DFT results

DFT-HSE06 predicts that O3-NaCoO2 (space group R-3m) has a theoretical smallest direct band-gap energy E$_g$,dir of 4.25 eV, a mass density of 5.11 g/cc and a ΔE vs. competing phases of -70 meV/atom.

DFT-HSE06 gives monazite-type yttrium phosphate a theoretical smallest direct band-gap energy E$_g$,dir of 7.63 eV. In experiments on YPO4 (I41/amd), the optical gap is 8.55 eV (powder, 7 K, exciton peak in VUV luminescence excitation spectrum).

DFT-HSE06 predicts that NaTaTeO6 (space group P312) has a theoretical smallest direct band-gap energy E$_g$,dir of 4.42 eV, a theoretical energy gap including spin-orbit interaction of 4.13 eV, a mass density of 5.70 g/cc and a ΔE vs. competing phases of 20 meV/atom.

DFT-r2SCAN predicts that LiAuSi (space group F-43m) has an E$_f$ of -0.25 eV per atom.

DFT-r2SCAN predicts that barium platinate (space group Pm$\bar{3}$m) has a modulus of rigidity (G) of 72 GPa and a Young's modulus of 188 GPa.

r2SCAN+rVV10 gives YBiO$_4$ (space group P2/c) a modulus of rigidity (G) of 37 GPa and a Young's modulus of 103 GPa.

DFT-r2SCAN gives the (110) facet of L12 PtAu$_3$ (space group Pm$\bar{3}$m) a work function Φ of 5.21 eV.

DFT-r2SCAN gives rhombohedral SrCdO₂ (space group R3̄m) a theoretical smallest direct band-gap energy E$_g$,dir of 2.79 eV.

DFT-r2SCAN gives Pt$_2$GaGe$_2$ (space group P6$_3$/mmc) a modulus of rigidity (G) of 42 GPa and a Young's modulus of 114 GPa.

r2SCAN+U gives Mg$_{24}$Zn$_4$CrV$_3$O$_{32}$ (space group Fmmm) an E$_f$ of -2.73 eV per atom.

DFT-r2SCAN predicts that Pb$_6$Sc$_7$Hf$_8$N$_{12}$ (space group C2/m) has a total magnetic moment per atom of 0.00 μ_B/atom.

DFT-r2SCAN gives Ir$_4$Si (space group Cmmm) an E$_f$ of -0.13 eV per atom.

DFT-r2SCAN predicts that the (11$\bar{1}$) facet of CsAlAs$_2$S$_5$ (space group P1) has a γ$_{surf}$ of 0.31 J m-2.

DFT-HSE06 predicts that Zr$_5$O$_6$S$_4$ (space group I4/mmm) has a total magnetic moment per atom of 0.00 μ_B/atom.

DFT-r2SCAN predicts that ScIrO$_3$ (space group R$\bar{3}$) has a total magnetic moment per atom of 0.00 μ_B/atom.

DFT-r2SCAN predicts that Zr$_2$Cu$_2$As$_3$ (space group P6$_3$/mmc) has a modulus of rigidity (G) of 47 GPa and a Young's modulus of 125 GPa.